AuBr in P42/ncm by MACE-MPA-0+D3(BJ) (machine-learned potential) -> cell volume per atom 27.5 A^3/atom [measured: volume = 28.02 Å³/atom (diffraction)]
LiNaCl2 in No. 123, -4.5% biaxial strain in the (001) plane by PBE -> cell volume per atom 19.1 A^3/atom
SnMg2GeO6 in No. 146 by revPBE+D3(BJ) -> θD^el 617.6 K
Ti2NbN3 in Cmcm by PBEsol -> cell volume per atom 9.7 A^3/atom
FeZrSr2O6 in No. 225 by r2SCAN (remark: doubtful) -> density of electronic states g(E) within roughly 0.2 eV on either side of the Fermi level 0.393 states/eV per atom, spin polarisation near the Fermi level -100 %
Al2Ga3InP6 in No. 8 by HSE06@PBE -> calculated minimum direct energy gap 2.231 eV
NiPt5Si3 in No. 38, -1% biaxial strain in the (001) plane by PBEsol -> cell volume per atom 13.9 A^3/atom
HfTaMo2Si4 in Pmmm by revPBE -> density of electronic states g(E) within roughly 0.2 eV on either side of the Fermi level 0.577 states/eV per atom
AlIn2N3 in No. 36, +3% biaxial strain in the (001) plane, other dimensions held by PBE -> calculated minimum direct energy gap 0.350 eV
Hg2Cd4SSe5 in No. 156, -0.8% biaxial strain in the (11-20) plane by PBE+D3 -> cell volume per atom 28.5 A^3/atom
YAH (yttrium orthoaluminate) by revPBE -> cell volume per atom 12.2 A^3/atom [measured: volume = 12.34 Å³/atom (diffraction)]
PbCsCl2Br in No. 123, -2.4% biaxial strain in the (100) plane by PBE -> c lattice constant 5.888 angstrom, D_calc 4.278 g/cc, avg. NN distance rNN 3.091 angstrom, shortest bond length from Cs to its first coordination sphere 4.024 angstrom, maximum distance from Cs to its first-shell neighbors 4.126 angstrom, ε⊥ (normal to the (100) plane) 0.824 %